formula, space group, system, functional, remark, computed band gap [eV], expt.
cubic potassium auride oxide, Pm-3m, -, HSE06@PBE, -, 1.85, -
monoclinic AlBN2, Cm, -, rev-vdW-DF2, -, 2.95, -
rhombohedral AlInN2, R3m, "(0001) in-plane biaxial strain of +1.6%, no out-of-plane cell relaxation", r²SCAN, -, 1.20, "Al0.5In0.5N (alloy, wurtzite, P63mc): optical gap 2.56 eV (film, sputtered on sapphire, degenerate n-type 10^20-10^21 cm-3, Burstein-Moss shifted)"
cubic AuMo3, Fm-3m, -, GGA-PBEsol, -, 0.00, -
tetragonal Al2AsInP2, I-4m2, -, GGA-PBEsol, -, 1.42, -
zinc blende aluminium antimonide, -, pressure: 8 GPa, GW (G0W0@PBE), -, 1.53, AlSb (F-43m) at ambient pressure: band gap 1.6 eV (300 K)
tetragonal ReW3, P42/mmc, -, RPBE, -, 0.00, "ReW3 (A15, Pm-3n): band gap 0 eV (a metal, no gap)"
indium(III) antimonide-I, -, -, HSE, -, 0.20, "band gap 0.17 eV (ZnS type, 298 K)"
cristobalite-type BPO4, I-4, "+1.5% biaxial strain in the (110) plane, other dimensions held", GGA-PBEsol, -, 7.21, -
rhombohedral Ga2NP, R3m, -, GGA-PBEsol, -, 0.00, -
rhombohedral cadmium selenite, R-3c, -, GGA-PBEsol, -, 0.00, -
trigonal AsGa2InP2, P3m1, -, HSE06@PBE, -, 1.38, -
cubic BAs, F-43m, at 3 GPa, PBE0@PBE, -, 2.43, "BAs (zincblende, F-43m) at ambient pressure: band gap 1.82 eV"
perovskite potassium trifluorozincate, -, -, HSE06@PBE, -, 6.29, -
hexagonal HfMoN2, P-6m2, keeping the HfNbN2 lattice, GGA-PBEsol, -, 0.00, -
periclase (magnesia), -, +1% (111) biaxial strain, SCAN, -, 5.41, unstrained MgO (Fm-3m): band gap 7.8 eV
zinc blende boron nitride, -, -, WC, -, 4.35, band gap 6.4 eV (cubic)
hexagonal LaLiSi, P63/mmc, -, GGA-PBEsol, -, 0.00, -
antifluorite dirubidium selenide, -, -0.75% (001) biaxial strain, HSE06@PBE, -, 2.65, -
tetragonal CN2NbTi2, I4mm, keeping the Zr2NbCN2 lattice, r²SCAN, -, 0.00, -
cubic Cl4Cs3Na, Pm-3m, -, DFT-LDA, -, 3.82, -
tetragonal AlB2N3, I-4m2, "(001) in-plane biaxial strain of +1.6%, no out-of-plane cell relaxation", PBE+D3(BJ), -, 3.20, -
rhombohedral germanium(II) sulfide, R3m, -, GW (G0W0@PBE), "doubtful: the step to a band edge, which was taken from another method's bands, may not hold here", 0.20, "GeS (orthorhombic, Pnma): band gap 1.65 eV (direct)"
rock salt titanium monocarbide, -, -1.2% (001) biaxial strain, r²SCAN, -, 0.00, -
body-centered cubic elemental sodium, -, -1% (110) biaxial strain, vdW-DF2, -, 0.00, "unstrained Na (bcc, Im-3m): band gap 0 eV (a metal, no gap)"
rock salt barium monotelluride, -, "(001) in-plane biaxial strain of +2%, no out-of-plane cell relaxation", HSEsol, -, 2.25, -
tetragonal CdS2Zn, P-4m2, -, DFT-LDA, -, 1.36, -
Zn2STe, P-4m2, -, DFT-LDA, -, 0.79, ZnS0.5Te0.5 (alloy): band gap 2.36 eV
hexagonal AsBaLi, P-6m2, pressure: 0.5 GPa, HSE06@PBE, -, 1.23, -
wurtzite boron monophosphide, -, under uniaxial strain of +1% in the [0001] direction, GW (G0W0@PBE), -, 1.71, unstrained BP (F-43m): band gap 2.1 eV
anhydrite (calcium sulphate), Cmcm, -, GGA-PBEsol, -, 6.06, -
wurtzite indium(III) nitride, -, "(0001) in-plane biaxial strain of -2.4%, no out-of-plane cell relaxation", HSE06+D3(BJ), -, 0.84, unstrained InN (P63mc): band gap 0.7 eV (approximate)